First-principles data

B5PAsSb3 (R3m), -1.5% biaxial strain in the (10-10) plane by LAK → calculated min. direct gap 1.341 eV
greenockite (CdS), +1.5% shear strain between [0001] and [1-100] by DSH → calculated min. direct gap 2.566 eV [observed: unstrained CdS (P63mc): band gap 2.4 eV (295 K)]
GaAl₄As₄Sb (Imm2, No. 44) by HSE12 → calculated min. direct gap 2.083 eV
Cs₄BeAs₂ (R3̄m, No. 166) by DFT (PBEsol) → calculated min. direct gap 1.285 eV
TiZrS3Se (Cm) by optB88-vdW → calculated min. direct gap 0.330 eV
MgZnO2 (P4/mmm), +1% uniaxial strain along [110] by evGW0@r²SCAN → calculated min. direct gap 5.260 eV [observed: MgZnO2 (alloy, P63mc): band gap 4.5 eV (film)]
HfAuGa (F4̄3m, No. 216), +1% biaxial strain in the (001) plane by HSE06 hybrid DFT → calculated min. direct gap 1.239 eV
Ba₂Nb₂O₇ (C2/m, No. 12), -1.5% uniaxial strain along [010] by GW (G0W0@PBEsol) → calculated min. direct gap 5.751 eV
BiSbAlS4Br (Cm), -2.4% biaxial strain in the (001) plane by r²SCAN+D3(BJ) → calculated min. direct gap 2.038 eV
Li₂BaTiO₄ (I4̄2m, No. 121), +1.5% uniaxial strain along [001], other dimensions held by GLLB-SC → calculated min. direct gap 7.269 eV
MgHgS₂ (R3m, No. 160), at 4 GPa by HSE06 hybrid DFT → calculated min. direct gap 1.803 eV
CsKPdH₂ (I4mm, No. 107) by DD-r²SCANH → calculated min. direct gap 2.567 eV
Li₂HfCl₆ (R3̄, No. 148), -3% uniaxial strain along [11-20], other dimensions held by DD-r²SCANH → calculated min. direct gap 7.443 eV
Cu₄TiTe₄ (I4̄2m, No. 121) by HSE06 hybrid DFT → calculated min. direct gap 1.857 eV
AuScS₂ (R3̄m, No. 166) by HSE06 hybrid DFT → calculated min. direct gap 3.104 eV
VBiO5 (C2/c), +0.75% biaxial strain in the (001) plane by TASK → calculated min. direct gap 1.419 eV
SrB₂PtO₆ (R3̄, No. 148), +1% biaxial strain in the (11-20) plane by r2SCAN meta-GGA → calculated min. direct gap 2.841 eV
MgCd₂WO₆ (R3, No. 146), +1.5% shear strain between [0001] and [11-20] by GW (G0W0@HSE06) → calculated min. direct gap 4.260 eV
gamma-InSe, +3% shear strain between [1-100] and [0001] by LDA (VWN) → calculated min. direct gap 0.240 eV [observed: unstrained InSe (rhombohedral, R3m): smallest direct gap 1.35 eV]
GaAl₃N₄ (R3m, No. 160), at 4 GPa by GW (G0W0@HSE06) → calculated min. direct gap 5.236 eV [observed: Al0.75Ga0.25N (alloy, wurtzite, P63mc): band gap 5.25 eV (film, 300 K, deep-UV photoluminescence)]
Sn₂GeSiO₈ (C2/m, No. 12) by HSE06 hybrid DFT → calculated min. direct gap 3.479 eV
NaLiAg2HfS4 (P-42m), +2% biaxial strain in the (001) plane by GW (G0W0@r²SCAN) → calculated min. direct gap 3.807 eV
CsNaPH (P3m1), at 2 GPa by GW (G0W0@HSE06) → calculated min. direct gap 3.243 eV
matlockite-type BaFBr by HSE06 hybrid DFT → calculated min. direct gap 6.098 eV [observed: band gap 8.3 eV (excitation spectrum threshold)]
RbC₂N₂Br (C2/m, No. 12), -2.25% biaxial strain in the (001) plane by HSE06 hybrid DFT → calculated min. direct gap 6.711 eV
Al₃PSb₂ (P3m1, No. 156), on the lattice of Ga3PSb2 by r2SCAN meta-GGA → calculated min. direct gap 0.791 eV
Mg3Te2S (Cc), +1.5% biaxial strain in the (001) plane by rSCAN → calculated min. direct gap 2.683 eV
GeSiC₂ (R3m, No. 160) by GFN1-xTB (tight binding) → calculated min. direct gap 1.929 eV
SnSi₅ (I4̄m2, No. 119), -1.5% uniaxial strain along [001] by evGW@r²SCAN → calculated min. direct gap 0.886 eV
Bi3AsSe6 (R3m), +2% biaxial strain in the (0001) plane by r²SCAN+D3(BJ) → calculated min. direct gap 0.234 eV
InAl₂BP₄ (Amm2, No. 38) by HSE06 hybrid DFT → calculated min. direct gap 1.262 eV
BeZnS₂ (P4̄m2, No. 115) by HSE06+D3(BJ) → calculated min. direct gap 4.166 eV